K₂AgCoH₆ [P-3m1] | HSE | volume: 14.2 Å³ per atom
Co₂Al₃ [I4/mmm] | r²SCAN | volume: 12.2 Å³ per atom
CsRbH₂Br₂Cl₂ [C2] | PET-OMat-S (machine-learned potential) | volume: 32.8 Å³ per atom
Fe₃Pb₂Ge [P-6m2] | GGA-PBEsol | volume: 17.3 Å³ per atom
Zr2NbAu [P4/mmm] | GGA-PBEsol | volume: 19.3 Å³ per atom
CdSnAs₂ [P-4m2] | MS-PBEl | volume: 28.8 Å³ per atom
Eu2PBr [R-3m] | r²SCAN | volume: 28.8 Å³ per atom [lab value: volume 30.39 Å³/atom (diffraction)]
Sc₃HfO₆ [P2₁/m] | r²SCAN | volume: 11.0 Å³ per atom
Y₃Sc₂GaSe₆ [Cm] | GGA-PBEsol | volume: 22.1 Å³ per atom
Al₂GeTe [I-42d] | BEEF-vdW | volume: 27.8 Å³ per atom
TaFeCo2As2 [Pmc21] | GGA-PBEsol | volume: 12.9 Å³ per atom
SrPt2In2 [C2/m] | r²SCAN | volume: 23.9 Å³ per atom
Ag6SnSb [P-6m2] | r²SCAN | volume: 19.1 Å³ per atom
La₅CoIn [P4/mmm] | SevenNet-l3i5 (machine-learned potential) | volume: 30.3 Å³ per atom
Ir2Co4Pt [Imm2] | PET-OMat-S (machine-learned potential) | volume: 12.6 Å³ per atom
RuAl2 [I4/mmm] | GGA-PBEsol (remark: doubtful: it relaxed to a cell whose proportions differ from the given one's by over 8%) | volume: 13.7 Å³ per atom